{"compound": "orthorhombic CeHf₂N₄", "space_group": "Pnma", "method": "r2SCAN", "calculated energy gap [eV]": 0.36}
{"compound": "rhombohedral LiNiAlI₆", "space_group": "R3", "method": "HSE06", "calculated energy gap [eV]": 2.77}
{"compound": "chalcopyrite CdSiAs₂", "expt.": "band gap 1.6 eV", "method": "DD-r2SCANH with spin-orbit coupling", "calculated energy gap [eV]": 1.45}
{"compound": "FeVSi2O6", "space_group": "Pbca", "method": "r2SCAN+U", "calculated energy gap [eV]": 1.96}